First-principles data

r²SCAN predicts that LaAg2HgSi (I4mm) has a mass density of 8.821 g/cm³, an average nearest-neighbor distance ⟨dNN⟩ of 2.717 Å, a unit-cell parameter a of 4.449 Å, a lattice parameter c of 11.10 Å and an avg. NN distance at the Ag site (4 neighbors) of 2.689 Å. HISS+SOC gives Cu2TiS3 (No. 12) (same cell size and shape as Cu2HfS3) a calculated direct gap Eg,dir of 1.899 eV. When unstrained ZnGeP2 (I-42d) is measured, the band gap is 2.0 eV (single crystal, absorption edge and electroreflectance). HSE predicts that ZnGeP2 (P-4m2) (+3% biaxial strain in the (001) plane, other dimensions held) has a calculated bandgap of 0.79 eV. HSE gives FePdNi4 (F-43m) a volume per atom of 12.0 Å³ per atom.